Simulation summary

* CaZn17Al (R3m): r2SCAN meta-GGA width of hyperbolic range 0.00 eV, mean interband ε2 from 800 to 2500 nm 81
* cubic SnAuPdSc (F-43m): r2SCAN meta-GGA electrons per atom (filled shells, Sn 5s) 1.4, band centre from the Fermi level (filled shells, Sn 5s) -8.19 eV, electrons per atom (filled shells, Sn 5p) 3.1, band centre from the Fermi level (filled shells, Sn 5p) -3.69 eV
* monoclinic AmFeI6 (C2/m): r2SCAN+U+rVV10 calculated band gap with spin-orbit coupling 0.00 eV
* trigonal Ga2Pt2Rh (P-3m1): r2SCAN meta-GGA (remark: metallic, and in good metals electrons carry most of the heat) bulk over shear modulus 2.87, longitudinal sound speed 4.47 km/s, transverse sound speed 2.18 km/s, mean sound speed 2.45 km/s, Debye temperature 293 K, minimum lattice thermal conductivity 0.79 W/(m K)
* monoclinic W4B3 (C2/m): r2SCAN meta-GGA nearest neighbours (B–B) 1.83 Å, nearest neighbours (W–B) 2.14 Å
* C11H11FO2 (P21): r2SCAN+rVV10 shear modulus 5.6 GPa, Young's modulus 14.6 GPa, Poisson ratio 0.31, density 1.52 g/cm³, hydrostatic bulk modulus 12.4 GPa, universal anisotropy index 0.81
* monoclinic barium iridate (C2/m): r2SCAN meta-GGA mean Bader charge (Ba) 1.63 e, mean Bader charge (Ir) 1.64 e, mean Bader charge (O) -1.09 e
* monoclinic CrPbF5 (C2/c): r2SCAN+U energy above hull 40 meV/atom, density 5.48 g/cm³, formation energy with spin-orbit coupling -2.770 eV/atom
* CeNi9Si2 (I41/amd): r2SCAN meta-GGA interband ε2 (0.5 eV) 77, interband ε2 (0.75 eV) 80, interband ε2 (1 eV) 66, interband ε2 (1.25 eV) 53, interband ε2 (1.5 eV) 42, interband ε2 (2 eV) 25
* hexagonal Ga2Np (P6/mmm): r2SCAN meta-GGA largest spin moment within a sphere 3.86 μB [measured: ordered moment = 2.39 μB (for Np, Mössbauer spectroscopy and magnetization)]
* triclinic KFe2Al3Si2O12H2 (P1): r2SCAN+U nearest neighbours (H–O) 0.96 Å, nearest neighbours (Si–O) 1.62 Å, nearest neighbours (Al–O) 1.74 Å, nearest neighbours (Fe–O) 2.06 Å, nearest neighbours (K–O) 2.87 Å
* monoclinic Rb4I2BrCl (P2/m): r2SCAN+rVV10 formation energy -1.9 eV per atom
* tetragonal Ag2YLaAs4 (P4mm): r2SCAN meta-GGA nearest neighbours (Ag–As) 2.75 Å, nearest neighbours (As–As) 2.84 Å, nearest neighbours (Y–As) 2.99 Å, nearest neighbours (La–As) 3.05 Å
* tetragonal Cm2GeMoO8 (I-4): r2SCAN shifted to the HSE06 gap onset of direct absorption at 1 per μm 3.84 eV, calculated onset above band gap 0.13 eV, onset of direct absorption at 10 per μm 3.92 eV, direct absorption at 589 nm 0.00 per μm, efficiency of an ideal solar cell 0.5 μm thick by direct absorption 0.2 %
* stage-1 EuC6: r2SCAN meta-GGA (remark: metallic, and in good metals electrons carry most of the heat) electronic thermal conductivity by Wiedemann Franz at 300 K (PBEsol) 20 W/(m K), bulk over shear modulus 1.48, longitudinal sound speed 7.95 km/s, transverse sound speed 4.74 km/s, mean sound speed 5.24 km/s, Debye temperature 702 K, minimum lattice thermal conductivity 2.0 W/(m K)
* orthorhombic Rh2CuO6 (Pmn21): r2SCAN meta-GGA mean electron effective mass 2.10 electron masses
* monoclinic RbH5 (C2/m): HSE06 hybrid DFT calculated band gap 3.3 eV
* LiNpBr5 (C2/c): r2SCAN+rVV10 mean electron effective mass 18.00 electron masses
* tetragonal NiCoSrSi2 (I-4m2): r2SCAN meta-GGA elastic constant (C11) 199 GPa, elastic constant (C12) 25.0 GPa, elastic constant (C13) 47.1 GPa, elastic constant (C33) 73.1 GPa, elastic constant (C44) 75.6 GPa, elastic constant (C66) 60.8 GPa
* In2Se2S (I41md): r2SCAN+rVV10 hydrostatic bulk modulus 19.6 GPa
* monoclinic Mo2Cr2LaSr3O12 (Pm): r2SCAN+U density 6.07 g/cm³
* CoN2F2 (P-3m1): r2SCAN+rVV10 hole mass (in the ab plane) 20 m_e
* LiEuSiO4 (P21/c): HSE06 hybrid DFT calculated band gap 3.5 eV
* triclinic Al2Ga5Mg2 (P-1): r2SCAN meta-GGA (remark: metallic, and in good metals electrons carry most of the heat) bulk over shear modulus 2.47, longitudinal sound speed 4.42 km/s, transverse sound speed 2.27 km/s, mean sound speed 2.54 km/s, Debye temperature 285 K, minimum lattice thermal conductivity 0.71 W/(m K)